Simulation summary

We ran PBE+D3(BJ) on an iodine atom occupying a selenium lattice site (next to 3 Hf) in hafnium tin selenide (HfSnSe4) [P-3m1] (1 in 16) and found that its substitutional energy is 0.1 eV.
When sodium indium fluoride (NaInF4) [R-3m] is calculated with LDA, the electron effective mass is 0.54 m₀.
We ran HSE06 on a 2D form of Sn2HfSTe3Se2 (remark: doubtful: this k-mesh is coarse for a metal) and found that its vacuum work function is 4.9 eV.
When a (0001)-oriented surface of 2H-germanium (16.7 Å film, hydrogen-capped) is calculated with PBE, the vacuum work function is 4.3 eV.
We ran PET-OMAD-S (machine-learned potential) on a neutral Si vacancy (site 6 of 7) in SnGe4Si7 [P1] (24-atom cell, from the pure elements) and found that its formation energy E_f is 1.6 eV.
When a 2D form of diantimony triselenide (Sb2Se3) is calculated with SCAN, the ionization potential (IP) is 5.4 eV.
When the neutral hafnium vacancy (site 1 of 2) in ordered Hf0.75Zr0.25O2 [Amm2] (24-atom cell) is calculated with optB86b-vdW, the M_tot per cell is 2.078 μB and the highest spin moment of any atom is 0.590 μB.
When a neutral native selenium interstitial in ordered MoS1.5Se0.5 [P-3m1] (36-atom cell) is calculated with B3LYP, the calculated maximum bandgap in the neighbourhood of the Fermi energy is 0.675 eV and the calculated highest occupied to lowest unoccupied eigenvalue gap is 0.675 eV. When MoS1.5Se0.5 (alloy, P63/mmc) is measured, the optical gap is 1.79 eV (1 layer, photoluminescence).